When Na₂Si₂O₅ (P4/mmm) (ε_biax = +1% in the (100) plane, all other strains zero) is calculated with r2SCAN, the theoretical min. direct gap is 3.279 eV.

When LaYAl₂O₆ (I-42m) (ε = +1% along [001], all other strain components zero) is calculated with PBEsol, the total energy per atom referenced to zero strain is 1.085 meV atom⁻¹ and the σ_uniaxial (tensile > 0) is 3.738 GPa.

We ran PBE+U on Ca₂Ni₂Ta₃O₁₀ (Fmm2) and found that its mean atomic volume is 12.6 Å3/atom.

We ran PBEsol on Mg₂Zn₃O₅ (I-4m2) (+1.5% axial strain in the [001] direction) and found that its mean ε_trans is -0.635 %.

When Cu₆GaPb (Pmm2) (ε = -3% along [100], all other strain components zero) is calculated with PW91, the density of states within about 0.2 eV of the Fermi energy is 0.283 states/eV per atom.

We ran PBE on vacancy-ordered double perovskite Rb₂PdI₆ (+3% axial strain in the [111] direction) and found that its theoretical energy band gap is 0.00 eV.

We ran PBEsol on Co₄GeSi₃ (Pm) and found that its formation energy is -0.53 eV per atom.

When ZrSe₂ (P-3m1) (-1.5% axial strain in the [11-20] direction) is calculated with PBE+D3(BJ), the total energy per atom referenced to zero strain is 2.046 meV atom⁻¹ and the σ_uniaxial (tensile > 0) is -1.600 GPa.

We ran PBE on CsO3Cl (R3m) (-1.5% biaxial strain in the (11-20) plane) and found that its static k value is 6.2.

When AgCoO₂ (P4/mmm) is calculated with PBE (remark: not the ground state), the cell length a is 3.073 Å, the lattice parameter c is 4.875 Å, the density ρ is 7.173 g/cm^3, the mean nearest-neighbor separation is 2.173 Å, the d_min(Ag–first shell) is 2.173 Å and the longest Ag–X distance (X = first-shell neighbor) is 2.438 Å.

When Zn₆SSe₃Te₂ (P3m1) is calculated with PBEsol+D3(BJ) (remark: doubtful: it includes the strain energy of another functional's geometry), the formation energy is -0.50 eV per atom.

We ran GFN1-xTB (tight binding) on Al₂PAs (P3m1) and found that its mean atomic volume is 21.4 Å3/atom.

When PtAgPb (Imma) (under +2.25% shear between [010] and [100]) is calculated with PBEsol, the density of states within about 0.2 eV of the Fermi energy is 0.643 states/eV per atom.

When PbZnS₂ (P-6m2) is calculated with PBEsol, the density ρ is 5.481 g/cm^3, the mean nearest-neighbor separation is 2.661 Å, the cell length a is 4.608 Å, the lattice parameter c is 5.546 Å and the average of the 3 shortest interatomic distances from the Pb site is 2.661 Å.

When ZrGe₃O₈ (P2/m) is calculated with LDA, the theoretical energy band gap is 1.47 eV.

When CuAu-ordered GaAlAs₂ is calculated with PBE, the Voigt–Reuss–Hill shear modulus is 40.28 GPa, the E_VRH is 99.96 GPa, the Poisson's ratio (Voigt–Reuss–Hill average) is 0.241, the Vickers hardness (empirical model) is 6.083 GPa and the vL (polycrystal) is 5.222 km/s.

When LaAlNb₂O₈ (Cm) is calculated with PBE, the theoretical energy band gap is 3.12 eV.

We ran WC on Ga₇AlP₃As₅ (Cm) and found that its formation energy is -0.36 eV per atom.

We ran PBEsol on Al₃Co (Pm-3m) and found that its mean atomic volume is 13.3 Å3/atom.

When Ba₂LaNbO₆ (Pmm2) is calculated with SevenNet-0 (machine-learned potential), the mean atomic volume is 18.9 Å3/atom. When Ba2LaNbO6 (C2/m) is measured, the volume is 16.10 Å³/atom (diffraction).

When β-Mg2P2O7 (C2/m) is calculated with LDA, the conduction-band effective mass is 0.46 mₑ.

When CoGa₂O₄ (Fd-3m) is calculated with PBEsol (remark: not the ground state), the largest on-site spin moment is 2.339 μB.

We ran LDA on Fe₂Co₂N (P4/mmm) and found that its total magnetic moment per atom is 1.45 μ_B/atom.

When K₂Te (Fm-3m) (external pressure of 2 GPa) is calculated with PBE, the theoretical min. direct gap is 2.542 eV.

When MgCdZn₄O₆ (Cm) is calculated with PBEsol, the mean atomic volume is 12.4 Å3/atom.

We ran r2SCAN on Ru₂GeSi (P4/mmm) (remark: doubtful) and found that its average Fermi velocity is 8.200 10⁵ m/s.

We ran SCAN on La2ScHf (Pmm2) (remark: doubtful: it includes the strain energy of another functional's geometry) and found that its formation energy is 0.28 eV per atom.

We ran PBE on a sheet of Fe₂AsCl (remark: doubtful) and found that its work function φ is 5.17 eV.

When In₂Al₃P₅ (Imm2) ((100)-plane biaxial strain: -2%) is calculated with PET-OMAD-S+D3(BJ) (machine-learned potential), the mean atomic volume is 21.2 Å3/atom.

When YScN₂ (R-3m) is calculated with PET-MAD-S 1.6 (machine-learned potential), the mean atomic volume is 13.0 Å3/atom.

We ran PBE+D4 on Al₃As₂Sb (I-4m2) and found that its frequency of the lowest Γ-point optical mode (negative values denote imaginary frequencies) is 68.51 cm^-1.

We ran rev-vdW-DF2 on NiTe (R-3m) and found that its density of states within about 0.2 eV of the Fermi energy is 0.577 states/eV per atom and its average Fermi velocity is 5.932 10⁵ m/s.